Q: What does PET-OMat-S (machine-learned potential) give for ordered PbHf0.5Ti0.5O3 (No. 99)?
A: The volume per atom is 13.8 Å³ per atom.

Task: estimate the PET-OMat-S (machine-learned potential) result for Ag9In2Sn (No. 164).
Answer: volume per atom 19.1 Å³ per atom

Q: What does DFT-PBE give for ordered Hf0.5Ti0.5Si (No. 65)?
A: The volume per atom is 16.2 Å³ per atom.

Q: What does DFT-PBE give for TaReMo2P4 (Pmm2) (-2% biaxial strain in the (001) plane)?
A: The volume per atom is 14.5 Å³ per atom.

Task: estimate the DFT-PBEsol result for SnZr2CGe2 (No. 119) (-1.5% biaxial strain in the (001) plane).
Answer: volume per atom 23.1 Å³ per atom

Q: What does DFT-PBEsol give for Ta2CN (No. 123)?
A: The volume per atom is 10.7 Å³ per atom.

Task: estimate the PBE+U result for Rb2CoGe2O6 (No. 20).
Answer: volume per atom 17.1 Å³ per atom

Task: estimate the DFT (LDA) result for ReSSe (P-6m2).
Answer: volume per atom 17.5 Å³ per atom

When unstrained Be (P63/mmc) is measured, the volume is 8.11 Å³/atom (diffraction).
Q: What does r²SCAN+rVV10 give for Be (beryllium) (No. 194) (+1.6% biaxial strain in the (0001) plane)?
A: The volume per atom is 8.2 Å³ per atom.

Task: estimate the MACE-MPA-0 (machine-learned potential) result for ordered K1.5Li0.5O (No. 224).
Answer: volume per atom 20.2 Å³ per atom

Experiment gives CO2 (Pa-3) a volume of 14.82 Å³/atom (150 K, diffraction).
Task: estimate the optB88-vdW result for CO2 (carbon dioxide) (No. 15).
Answer: volume per atom 7.8 Å³ per atom

Q: What does LAK give for Na2TaNbO6 (Fm-3m)?
A: The volume per atom is 12.5 Å³ per atom.

Task: estimate the DFT-PBE result for Tl3ClBr2 (No. 187) (-1.2% biaxial strain in the (0001) plane).
Answer: volume per atom 36.8 Å³ per atom

Q: What does SevenNet-l3i5 (machine-learned potential) give for MoReS6 (P4/m)?
A: The volume per atom is 21.1 Å³ per atom.

Experiment gives CaSi2 (P-3m1) a volume of 22.25 Å³/atom (diffraction).
Task: estimate the PET-MAD-S 1.6 (machine-learned potential) result for tetragonal calcium disilicide.
Answer: volume per atom 20.5 Å³ per atom

Task: estimate the MACE-MPA-0 (machine-learned potential) result for VNbC2 (P-6m2).
Answer: volume per atom 12.2 Å³ per atom